With DFT (PBE), we obtain for ilmenite NiO₃Ti ((0001) biaxial strain, ε = +1.2%) a cell volume per atom of 10.4 Å^3/atom. When unstrained NiO3Ti (R-3) is measured, the volume is 10.08 Å³/atom (diffraction).

With MACE-MPA-0 (machine-learned potential), we obtain for ZrTa3WC5 (space group Cm) (-0.75% biaxial strain in the (010) plane) a cell volume per atom of 11.2 Å^3/atom.

Calculations on moschelite (HgI) with DFT-LDA yield a cell volume per atom of 31.9 Å^3/atom. As measured, it has a volume of 34.92 Å³/atom (150 K, diffraction).

With DFT (PBE), we obtain for PtCu2Al (space group P2/m) a cell volume per atom of 13.6 Å^3/atom.

Calculations on Co₃Ge₄Ni₄ (space group P3m1) with MACE-MPA-0 (machine-learned potential) yield a cell volume per atom of 12.4 Å^3/atom.

Calculations on Al₄As₂NP (space group R3m) with PET-MAD-S 1.6 (machine-learned potential) yield a cell volume per atom of 18.9 Å^3/atom.

With DFT (PBE), we obtain for ordered CoGe₀.₆₂₅Si₀.₃₇₅ (space group R3) (at a pressure of 9 GPa) a cell volume per atom of 11.3 Å^3/atom.

With DFT (PBE), we obtain for CLi₄SrTe (space group R3m) a cell volume per atom of 18.1 Å^3/atom.

Calculations on CNb₂O (space group R3̄m) (-1% strain applied along the [11̄00] axis) with SevenNet-l3i5 (machine-learned potential) yield a cell volume per atom of 11.6 Å^3/atom.

With MACE-MPA-0 (machine-learned potential), we obtain for Sc2RuBiO6 (space group R3) a cell volume per atom of 12.9 Å^3/atom.

With AM05+U, we obtain for sulvanite Cu3NbS4 (space group P-43m) a cell volume per atom of 20.4 Å^3/atom. Experiment gives it a volume of 20.80 Å³/atom (294 K, diffraction).

Calculations on Pb₃Th (space group Pm3̄m) with SevenNet-0 (machine-learned potential) yield a cell volume per atom of 29.9 Å^3/atom. As measured, it has a volume of 28.68 Å³/atom (diffraction).

With MACE-MPA-0 (machine-learned potential), we obtain for LaLuO₈Ta₂ (space group C2) ((100) biaxial strain, ε = -3.6%) a cell volume per atom of 12.4 Å^3/atom.

With revPBE, we obtain for hcp Ni (space group P63/mmc) (+1.5% biaxial strain in the (0001) plane) a cell volume per atom of 11.2 Å^3/atom. Experiment gives unstrained Ni (Fm-3m) a volume of 10.94 Å³/atom (diffraction).

With DFT (PBEsol), we obtain for L10 FePt (space group P4/mmm) a cell volume per atom of 13.5 Å^3/atom. In experiments on FePt (P4/mmm), the volume is 13.80 Å³/atom (diffraction).

Calculations on ordered Hf₀.₅Zr₀.₅O₂ (space group P4̄m2) (-0.8% strain applied along the [110] axis) with MACE-MPA-0 (machine-learned potential) yield a cell volume per atom of 11.5 Å^3/atom.

Calculations on Ge₄SSeTe₂ (space group P1) with rev-vdW-DF2 yield a cell volume per atom of 25.2 Å^3/atom.

With r2SCAN+rVV10, we obtain for Pb3CGe2 (space group I-4m2) a cell volume per atom of 27.1 Å^3/atom.

Calculations on AlGa₂P₃ (space group Cm) with PET-OMat-S+D3(BJ) (machine-learned potential) yield a cell volume per atom of 20.2 Å^3/atom.

With PET-OMat-S (machine-learned potential), we obtain for ordered GaP₀.₆₂₅As₀.₃₇₅ (space group Pm) ((100) biaxial strain, ε = +0.5%) a cell volume per atom of 22.1 Å^3/atom.

Calculations on AsIn₄P₂Sb (space group R3m) with PBE+D4 yield a cell volume per atom of 28.8 Å^3/atom.

With rev-vdW-DF2, we obtain for Ge₂Sc₂Te₅ (space group P3̄m1) a cell volume per atom of 28.5 Å^3/atom.

With PET-OMat-S (machine-learned potential), we obtain for TaNb3O8 (space group Cmmm) a cell volume per atom of 12.2 Å^3/atom.

With DFT (PBE), we obtain for Al₃As₂Ga₃N₄ (space group Amm2) a cell volume per atom of 15.4 Å^3/atom.

With rigid-ion Morse (force field), we obtain for kappa-Al₂O₃ a cell volume per atom of 8.7 Å^3/atom. Experimentally, Al2O3 (Pna21) has a volume of 9.03 Å³/atom (diffraction).

With DFT (PBE), we obtain for ordered W₀.₈Mo₀.₂ (space group I4/mmm) a cell volume per atom of 16.1 Å^3/atom.

With PET-OMat-S (machine-learned potential), we obtain for RbLaS2 (space group R-3m) (+2% biaxial strain in the (0001) plane) a cell volume per atom of 31.9 Å^3/atom. In the lab, unstrained RbLaS2 (R-3m) shows a volume of 30.54 Å³/atom (293 K, diffraction).

Calculations on ordered AlP₀.₂₅As₀.₇₅ (space group Pmm2) ((001) biaxial strain, ε = -0.8%) with SevenNet-l3i5 (machine-learned potential) yield a cell volume per atom of 22.6 Å^3/atom.

Calculations on In5S5Cl (space group P21/m) with DFT (PBE) yield a cell volume per atom of 25.2 Å^3/atom. Experimentally, In5S5Cl (P21/m) has a volume of 23.65 Å³/atom (diffraction).

Calculations on Ba₂O₆TiZr (space group Fm3̄m) with BLYP yield a cell volume per atom of 14.6 Å^3/atom.

With PET-OMat-S (machine-learned potential), we obtain for AlAsGaN (space group P3m1) (+0.75% strain applied along the [0001] axis) a cell volume per atom of 16.6 Å^3/atom.

With DFT-LDA, we obtain for cubic GaP a cell volume per atom of 19.7 Å^3/atom. When it is measured, the volume is 20.24 Å³/atom (diffraction).